Simulation summary

CuNbO₃ (space group C2/m), neutral V_Nb, Nb-rich environment, lattice site 4h, frac. coords 0 0.2 0.5 | r²SCAN | unrelaxed formation energy 16.27 eV
La2Ru3Al (space group P63/mmc) | r2SCAN + SOC | magnetic anisotropy constant 1.45 MJ/m³ | magnetic anisotropy energy 0.35 meV per magnetic atom
Ag3SbSe2S2 (space group C2) | r2SCAN+rVV10 | rms displacement along one axis at 298 K (Ag) 0.178 Å | rms displacement along one axis at 298 K (Sb) 0.116 Å | rms displacement along one axis at 298 K (Se) 0.142 Å | rms displacement along one axis at 298 K (S) 0.136 Å
α-barium metaborate, temp. 300 K | r²SCAN | four phonon percent of heat carrying phonons scattering 9 | tunnelling percent of conductivity 15
MgO₂Zn (space group R3̄m), Gd_Zn, in the growth regime where the defect forms most readily | r2SCAN with HSE06 band edges | formation energy with Fermi level at valence band top (charge +1) -1.58 eV | formation energy with Fermi level at valence band top (charge 0) 2.87 eV
NiPd3Zn (space group C2/c) | r²SCAN | mean Bader basin volume (Ni) 11.2 Å³ | mean Bader basin volume (Pd) 15.7 Å³ | mean Bader basin volume (Zn) 10.9 Å³
Al₂FeO₈Te (space group Cmmm) | r2SCAN + SOC | magnetic anisotropy constant 0.045 MJ/m³ | magnetic anisotropy energy 0.032 meV per magnetic atom
cubic PbSe(100) on an orthorhombic CaCl₂(010) substrate | r2SCAN+rVV10 with HSE06 band edges (remark: this method missed its lab check) | conduction offset (film less substrate) -3.10 eV
AlGaSr₃ (space group Pmmn) | r²SCAN | resistivity times mean free path along worst axis 107 ×10⁻¹⁶ Ω m²
PtY₂Zn₃ (space group Pmm2) | r²SCAN | field gradient Vzz (Pt) 34.8 ×10²¹ V/m² | field gradient's asymmetry (Pt) 0.22
cubic perovskite barium metastannate, Baᵢ, in the growth regime where the defect forms most readily | r2SCAN with HSE06 band edges (remark: further charges may be stable) | formation energy with Fermi level in mid gap 5.80 eV
rhombohedral germanium(II) telluride | PBE0 | isotropic shear modulus 25.4 GPa | isotropic Young's modulus 60.9 GPa | isotropic Poisson's ratio 0.198 | elastic constant C11 92.7 GPa | elastic constant C12 20.2 GPa | elastic constant C13 19.8 GPa [experiment: shear modulus 20 GPa (resonant ultrasound spectroscopy at room temperature), Young's modulus 50.9 GPa (resonant ultrasound spectroscopy at room temperature), Poisson's ratio 0.27 (resonant ultrasound spectroscopy at room temperature)]
GdRbS₂ (space group R3̄m) | r2SCAN + SOC | magnetic anisotropy constant 0.038 MJ/m³ | magnetic anisotropy energy 0.026 meV per magnetic atom
NiSe5 (space group Cmmm) | r2SCAN + SOC | orbital moments (spins along b, Ni) 0.053 μB
Cs₅N₆Re₂ (space group C2/c) | r2SCAN+rVV10 | volume 25 Å³ per atom
IrO₆TeZn (space group P3̄1c) | r²SCAN | quadrupole coupling size (Ir) 481 MHz | highest NQR line (Ir) 252 MHz
Cd₃Mg₂Se₅ (space group I4̄m2) | r2SCAN+rVV10 and r2SCAN | hole polaron mass 1.1 m_e
BiTeBr on PtSe2 | r2SCAN+rVV10 with HSE06 band edges | electron barrier from the lower sheet into the upper -1.540 eV
CoMnV4O12 (space group P1) | r2SCAN+U | rms displacement at 298 K (V, a) 0.081 Å | rms displacement at 298 K (V, b) 0.095 Å | rms displacement at 298 K (V, c) 0.095 Å | rms displacement at 298 K (O, a) 0.117 Å | rms displacement at 298 K (O, b) 0.123 Å | rms displacement at 298 K (O, c) 0.123 Å
C18H16O4S2 (space group P-1) | r2SCAN+rVV10 shifted to the HSE06 gap | direct absorption at 589 nm 1.7 per μm
Br₄EuPb (space group R3̄m) | r2SCAN+U | Curie temperature 2.2 K | mean field temperature 4.5 K | Curie Weiss temperature 4.5 K | magnon bandwidth 0.49 meV
MoSSe monolayer (S side down) contacted by Mg(0001) | r2SCAN+rVV10 | change of vacuum level on adding the sheet 0.122 eV
Au4GaGe (space group P4/mmm) | r²SCAN | field gradient Vzz (Au) -1.67 ×10²¹ V/m² | field gradient's asymmetry (Au) 0.69 | quadrupole coupling size (Au) 22.1 MHz | highest NQR line (Au) 11.9 MHz
Br₃CEu₂LiN₂ (space group Fd3̄m) | r2SCAN+U | Curie Weiss temperature 3.9 K